Calculated properties

* As2Se3 [R-3m]: r2SCAN formation energy -0.08 eV/atom; vs experimental value: As2Se3 (P21/c): formation enthalpy = -86.11 kJ/mol (powder, 298.15 K, fluorine combustion calorimetry)
* Lu2CCl2 [R-3m]: G0W0 from r²SCAN least direct gap by G0W0 from r2SCAN 2.06 eV, excess of the least direct gap over the band gap by G0W0 from r2SCAN 0.11 eV
* TiSe [P6_3/mmc]: PBEsol formation energy -1.20 eV/atom; vs experimental value: TiSe (phase not stated): formation enthalpy = -222 kJ/mol (298.15 K, provisional value, uncertainty 42 kJ/mol, phase homogeneity range uncertain, calorimetry)
* CaThAs2 [R-3m]: r²SCAN+rVV10, averaged at 300 K mean hole mass 0.62 mₑ
* RbZr3C2O2 [P3m1]: PBEsol volume 13.9 Å³/atom
* LiNbF6 [Fm-3m]: r2SCAN volume 14.9 Å³/atom
* SrCd2Sb2 [P-3m1]: r²SCAN, averaged at 300 K mean hole mass 0.30 mₑ
* Pd3V2S8 [Pbam]: HSE06 calculated band gap 1.04 eV
* LiMgSiPN4 [I-4]: r²SCAN+rVV10 volume 9.8 Å³/atom
* Cd2SbI [P-4m2]: r²SCAN+rVV10 mean electron effective mass 0.12 m_e
* Ti3RhH [P4_2/mmc]: r²SCAN+rVV10 (remark: the magnetic order is undecided) largest atomic moment 0.38 μB, magnetisation 0.04 T, size of the spin polarisation at Fermi level 3 %, lead of parallel spins over the best other order 2 meV per magnetic atom
* InTeBr [Pnnm]: r²SCAN+rVV10 mean electron effective mass 0.25 m_e
* RaBaCu4As4 [C2/m]: r²SCAN, from the optical spectrum plasma energy of the free electrons 4.28 eV
* monoclinic B2S3: r2SCAN volume 21.3 Å³/atom; vs experimental value: volume = 20.04 Å³/atom (diffraction)
* Na2ZnBr4 [Pmn2_1]: PBEsol net magnetic moment 0.00 μB/atom
* LiRhSn4 [I4/mcm]: r2SCAN formation energy -0.32 eV/atom